Q: What does LDA+U give for Li incorporated on the Ag sublattice in trigonal silver thioaluminate (P3m1) (sublattice concentration 1/9)?
A: The computed largest spacing between adjacent energy levels near the Fermi level is 1.733 eV and the computed energy gap between occupied and unoccupied states is 1.733 eV.
Measurements on undoped AgAlS2 (I-42d) find a band gap of 3.13 eV (single crystal, room-temperature gap).